intermetallic VMoNi4 (110) (C2/m), t_film = 4.9 Å by PET-OMat-S (machine-learned potential) → surface energy 2.82 J/m2
fergusonite YNbO4 (C2/c) by PBEsol → volume 12.1 Å³/atom; vs observed: volume 12.36 Å³/atom (diffraction)
TiGeO4 (Cmmm), (100) surface, 9.6 Å film by B3LYP → ionization energy 8.81 eV
Rh3Si2 (rhodium silicide) (P-3m1), (0001)-oriented surface, t_film = 10.1 Å by PBEsol → mean distance to the nearest neighbour 2.388 Å, distance between the film's outermost nuclei 8.070 Å, shortest distance between two atoms 2.346 Å
ordered Ga0.5Al0.5P (R3m), neutral gallium-on-aluminum antisite (GaAl), 28 atoms per supercell, pure elements as reference by LDA (remark: doubtful: it includes the strain energy of another functional's geometry) → defect formation energy 0.16 eV
intermetallic Na2CdPb (F-43m) by LDA → density of states within about 0.4 eV of the Fermi level 0.217 states/eV per atom
Zr3CN2 (P-3m1) by PBEsol → energy of formation -1.65 eV/atom
intermetallic Al2Cd (100) (I4/mmm), t_film = 6.1 Å by PBEsol (remark: doubtful: it includes the strain energy of another functional's geometry) → surface energy 0.90 J/m2
Al8Te4SeS3, neutral selenium-on-tellurium antisite (SeTe) (site 1 of 2) in a sheet, 32 atoms per supercell, pure elements as reference by PBEsol → defect formation energy -0.98 eV
intermetallic PdAl, thin film exposing the (001) face, thickness ~7 Å, Pt replacing the outermost Al atoms by PBE → mean distance to the nearest neighbour 2.525 Å, height between the outermost atoms 5.774 Å, distance from a replaced site to the nearest atom of the rest of the film 2.509 Å
rock-salt LaSb (Fm-3m), neutral Sb interstitial, 32-atom cell by r2SCAN+rVV10 (remark: doubtful) → density of states within about 0.4 eV of the Fermi level 0.323 states/eV per atom
FeCo8Se6S2 (I4/mmm) by PBE → volume 15.5 Å³/atom
BaSrF2I2 (P21/m), S substituting for F (next to 1 Ba, 2 F and 2 Sr), 1 in 8 by PBE → net spin moment of the cell 1 μB, largest spin moment on one atom 0.346 μB
wurtzite-derived ZnSiN2 (010), t_film = 6.2 Å by PBEsol → surface energy 2.15 J/m2
Na3HF2 (C2/m), (001) surface, 12.7 Å film by LDA → electron affinity 0.93 eV
hcp Pd (P63/mmc) by optB86b-vdW → density of states within about 0.2 eV of the Fermi level 2.376 states/eV per atom
intermetallic IrCoCu2Al4 (P4mm) by WC → density of states within about 0.4 eV of the Fermi level 0.302 states/eV per atom, spin polarisation near the Fermi level 1.97 %, largest spin moment on one atom 0.534 μB
Na3AsSe4 (P-421c) by HSE06@PBE → calculated band gap 1.28 eV
HfSnS4 (hafnium tin sulfide) (Imma), (110)-oriented surface, t_film = 10.2 Å by PBEsol → ionization energy 6.23 eV
δ′-NbN (P63/mmc), chlorine at the nitrogen position (ClN), site fraction 1/18 by PBEsol → density of states within about 0.4 eV of the Fermi level 0.243 states/eV per atom
K5Ba2Sb3 (potassium barium antimonide), thin film exposing the (100) face, ≈9-Å-thick layer with the outermost K substituted by Na, indices in the ordered crystal's lattice basis by r2SCAN (remark: doubtful: the gap is so narrow that the bands may be crossed or inverted) → calculated smallest direct gap 0.205 eV
hexagonal Li3P (P63/mmc) by PBEsol → volume 14.6 Å³/atom; vs observed: volume 14.63 Å³/atom (167 K, diffraction)
Ga2AlP2As (P3m1), tin at the arsenic position (SnAs), site fraction 1/4 by PBEsol → lattice constant a 3.909 Å, lattice constant c 9.731 Å, mean distance from the doped site to its 4 nearest neighbours 2.576 Å, change in volume per atom 2.069 %
ZnS, (110) film, about 10 Å thick, with O for the outermost S by LDA → electron affinity 4.65 eV
SnGe2O6 (C2) by PBEsol → mean distance from Ge to its 4 nearest neighbours 1.759 Å, mean distance from Sn to its 4 nearest neighbours 1.954 Å
La2SbBi (R-3m) by PBEsol → energy of formation -1.16 eV/atom
InGa3As3Sb (010) (Cm), t_film = 8.3 Å by PBEsol → electron affinity 3.99 eV
GaBSb2 (11-20) (P3m1), t_film = 7.9 Å by PBE+D3 → ionization energy 4.42 eV
YAlSc2In2N6 (C2) by PBEsol → mean electron mass 0.48 m_e
PdTaNbSe6 (Cm), sheet, 1 layer by PBE+D3(BJ) → work function 5.15 eV
Ga3SbAs2 (P3m1), neutral Sb vacancy, 24-atom cell by r2SCAN (remark: doubtful) → net spin moment of the cell 0.444 μB, largest spin moment on one atom 0.058 μB
Pd2Te2SeS (Pm) by rev-vdW-DF2 → density of states within about 0.4 eV of the Fermi level 0.428 states/eV per atom